Calculated properties

When Al4Ga3P7 (space group No. 160) (R3m ordering, 14% unlike pairs) is calculated with r²SCAN, the ΔE_f is -0.65 eV/atom. When ZnPbSeTe (space group No. 160) is calculated with GGA-PBEsol, the ΔE_f is -0.32 eV/atom. When Sn3SiO8 (space group No. 10) is calculated with GGA-PBEsol, the ΔE_f is -1.92 eV/atom. We ran GGA-PBEsol on Co6GeSi5 (space group Pmm2) and found that its ΔE_f is -0.45 eV/atom. When Al3NiRhCo (space group No. 99) is calculated with r²SCAN (remark: doubtful: it includes the strain energy of another functional's geometry), the ΔE_f is -0.80 eV/atom. When Bi2SeTe2 (space group R3m) is calculated with r²SCAN (remark: doubtful: it includes the strain energy of another functional's geometry), the ΔE_f is -0.30 eV/atom. In experiments on Bi2SeTe2 (R-3m), the formation enthalpy is -101.6 kJ/mol (powder, 298 K, EMF of concentration cells). When Pb7S4Se3 (space group No. 166) (R-3m ordering, 29% unlike pairs) is calculated with GGA-PBEsol, the ΔE_f is -0.55 eV/atom. When TaAs (space group No. 109) is calculated with GGA-PBE, the ΔE_f is -0.54 eV/atom. We ran r2SCAN+D3(BJ) on 1T-SnSSe and found that its ΔE_f is -0.51 eV/atom. We ran LAK on WS3 (space group Cmce) (remark: doubtful: it includes the strain energy of another functional's geometry) and found that its ΔE_f is -0.42 eV/atom. When perovskite SnBaO3 is calculated with LDA (remark: doubtful: it includes the strain energy of another functional's geometry), the ΔE_f is -2.54 eV/atom. When NbTaP2 (space group No. 25) (Pmm2 ordering, 38% unlike pairs) is calculated with r²SCAN, the ΔE_f is -1.06 eV/atom. When Mn2Sr3P2As2 (space group No. 15) is calculated with GGA-PBE, the ΔE_f is -0.78 eV/atom. When Ru2GdSi2 (space group No. 139) is calculated with PET-OMat-S (machine-learned potential), the ΔE_f is -0.87 eV/atom. When Ni2NbHf (space group No. 123) is calculated with r²SCAN (remark: doubtful: it includes the strain energy of another functional's geometry), the ΔE_f is -0.18 eV/atom. When fluorite-type CoSi2 is calculated with GGA-PBEsol, the ΔE_f is -0.58 eV/atom. Experimentally, it has a formation enthalpy of -102.93 kJ/mol. When GeSi3O8 (space group No. 143) is calculated with r²SCAN, the ΔE_f is -2.71 eV/atom. We ran GGA-PBEsol on gamma′-AlNi3 and found that its ΔE_f is -0.43 eV/atom. Experimentally, it has a formation enthalpy of -153.1 kJ/mol (cubic, 298 K). When WZrO5 (space group No. 107) is calculated with LDA, the ΔE_f is -2.83 eV/atom. When NaAsSe2 (space group No. 166) is calculated with r²SCAN, the ΔE_f is -0.58 eV/atom. We ran PBE+U on Ni3PdRb2O6 (space group No. 12) and found that its ΔE_f is -1.16 eV/atom. When Y2NBr3 (space group No. 72) is calculated with r²SCAN, the ΔE_f is -2.19 eV/atom. We ran r²SCAN on Zr3C (space group No. 167) and found that its ΔE_f is -0.49 eV/atom. We ran MACE-MPA-0 (machine-learned potential) on ScBP2 (space group No. 156) (remark: doubtful: it relaxed to a cell whose proportions differ from the given one's by over 8%) and found that its ΔE_f is -0.31 eV/atom. We ran r²SCAN on GaMo3 (space group No. 65) and found that its ΔE_f is 0.00 eV/atom. In the lab, GaMo3 (Pm-3n) shows a formation enthalpy of -66.4 kJ/mol (powder, high-temperature direct synthesis calorimetry). We ran GGA-PBEsol on Al2CuTa (space group No. 119) and found that its ΔE_f is -0.10 eV/atom. We ran PET-OMAD-S (machine-learned potential) on TaWC (space group P3m1) and found that its ΔE_f is -0.38 eV/atom. When B4N3P (space group No. 8) is calculated with GGA-PBEsol, the ΔE_f is -0.66 eV/atom. We ran WC on WSnAl2O8 (space group No. 8) (remark: doubtful: it includes the strain energy of another functional's geometry) and found that its ΔE_f is -2.34 eV/atom. We ran PET-MAD-S 1.6 (machine-learned potential) on AlGa3In2Sb6 (space group No. 156) and found that its ΔE_f is -0.22 eV/atom. When Ba2SnRuO6 (space group P4/mmm) is calculated with GGA-PBE, the ΔE_f is -1.97 eV/atom. When ZrTaAl2 (space group P4/mmm) is calculated with GGA-PBE, the ΔE_f is -0.30 eV/atom.